monoclinic C4H7BrINTe2 (Cc, no. 9), uniaxial strain ∥ [001]: +1% / r2SCAN meta-GGA / computed band gap 1.92 eV
tetragonal Mn2Co3Ni5 (P4/mmm, no. 123) / MACE-MPA-0 (machine-learned potential) / volume 11.3 Å³/atom
cubic NaBaCdSb (F-43m, no. 216) / DFT (PBEsol) / Poisson's ratio (Hill average) 0.308 / longitudinal speed of sound in a polycrystal 2.900 km/s / transverse speed of sound in a polycrystal 1.527 km/s / elastic Debye temperature 161.4 K
hexagonal HoFe3Au2 (P6/mmm, no. 191), same cell size and shape as HoFe3Cu2 / r2SCAN meta-GGA / density of states within about 0.2 eV of the Fermi level 1.338 states/eV per atom / spin polarisation near the Fermi level -72.56 % / largest spin moment on one atom 3.789 μB
tetragonal Pb4SSe2Te (P-4m2, no. 115) / MACE-MPA-0+D3(BJ) (machine-learned potential) (remark: doubtful: it relaxed to a cell whose proportions differ from the given one's by over 8%) / lowest optical phonon at the zone centre (negative if imaginary) -29.41 cm⁻¹
ScSbSe3, 2D sheet / PET-OMAD-S (machine-learned potential) / lowest optical phonon at the zone centre (negative if imaginary) 55.01 cm⁻¹
monoclinic CrSi (P21/c, no. 14), uniaxial strain ∥ [100]: -3% / PBEsol+DMFT / computed band gap 0.00 eV; vs measured: unstrained CrSi (P213): band gap 0 eV (metallic, no gap)
trigonal Mg2HgZnS4 (P3m1, no. 156) / DFT (PBEsol) (remark: doubtful) / static dielectric constant 9.8
rhombohedral La2SbSe (R-3m, no. 166) / TM / density of states within about 0.4 eV of the Fermi level 0.437 states/eV per atom
ScInPbCl6 (P312), +0.5% uniaxial strain along [0001] / DFT (PBEsol) / volume 30.7 Å³/atom
orthorhombic Ni3Al (Cmmm, no. 65) / DFT (PBEsol) / formation energy -0.38 eV/atom; vs measured: Ni3Al (L1_2, Pm-3m): formation enthalpy -36.6 kcal/mol
Ni2SiO4 (Fd-3m), +2% biaxial strain in the (001) plane / DFT (PBEsol) / net magnetic moment 0.57 μB/atom
UCuP2 (I4/mmm) / r2SCAN meta-GGA (remark: doubtful: it includes the strain energy of another functional's geometry) / formation energy -0.76 eV/atom
trigonal HfZrCu2Ga2 (P-3m1, no. 164) / r2SCAN+rVV10 / density of states within about 0.4 eV of the Fermi level 0.589 states/eV per atom
Ba2AuP (R3m) / PET-OMat-S (machine-learned potential) / lowest optical phonon at the zone centre (negative if imaginary) 44.61 cm⁻¹
CCl2OS (P21/c) / HSE06+D3(BJ) / volume 22.0 Å³/atom; vs measured: volume 22.16 Å³/atom (130 K, diffraction)
cubic perovskite BaNbO3, at a pressure of 6 GPa / PBEsol+DMFT / largest lasting moment of a d shell in the paramagnet 0.163 μB / largest instantaneous moment of a d shell 1.482 μB / mass enhancement of the quasiparticles 1.219
monoclinic Mn3FeGe2F12 (C2, no. 5), same cell size and shape as Mn3FeSn2F12 / SCAN+rVV10 / largest spin moment on one atom 4.594 μB
orthorhombic TiSTe (I212121, no. 24) / r2SCANh / computed smallest direct gap 1.496 eV
monoclinic ordered TaTe1.75S0.25 (Pm, no. 6) / TASK / density of states within about 0.4 eV of the Fermi level 0.441 states/eV per atom
Fe3MnCo2Ni6 (Pm) / PET-OMat-S (machine-learned potential) / bulk modulus 170 GPa
trigonal In6N3PAs2 (P3m1, no. 156), ordered, space group P3m1, 8% unlike pairs / PET-MAD-S 1.6 (machine-learned potential) / volume 21.0 Å³/atom
monoclinic Pb3Ge5Se2Te6 (Cm, no. 8), uniaxial strain ∥ [100]: +1% / DFT (PBEsol) / energy relative to the unstrained cell 0.325 meV/atom / uniaxial stress, positive in tension 0.394 GPa
In2Ga2P3As (R3m) / vdW-DF-C09 / volume 24.1 Å³/atom